Lattice constant a: calculated and measured

LiCdBO3 (P-6)
- calculated, DFT-r2SCAN: 8.312 Å
- expt.: 8.324 Å (diffraction)
- expt.: 8.309 Å (diffraction)

Cs2V4O9 (P42/m)
- calculated, PBE+U: 5.853 Å
- expt.: 5.727 Å (X-ray diffraction)

Ni2SbTe2 (P63/mmc)
- calculated, rev-vdW-DF2: 3.92 Å
- calculated, DFT-PBE: 3.938 Å
- expt.: 3.903 Å (diffraction)
- expt.: 3.909 Å (diffraction)

Sr2ZnGe2OS6 (P-421m)
- calculated, DFT-r2SCAN: 9.449 Å
- calculated, DFT-HSE06: 9.47 Å
- expt.: 9.432 Å (tetragonal)
- expt.: 9.458 Å (tetragonal)

Ti3Hg (Pm-3m)
- calculated, DFT (LDA): 4.037 Å
- calculated, DFT-PBEsol: 4.077 Å
- expt.: 4.165 Å (Cu3Au type, high-temperature form)

La2SeH4 (R-3m)
- calculated, DFT-PBEsol: 4.005 Å
- expt.: 4.054 Å (powder, 310 K, in situ neutron diffraction)

U2OsAl3 (P63/mmc)
- calculated, DFT-PBEsol: 5.238 Å
- expt.: 5.38 Å (MgZn2 type)

ErCo12B6 (R-3m)
- calculated, DFT-PBE: 9.37 Å
- expt.: 9.438 Å (SrNi12B6 type, 298 K)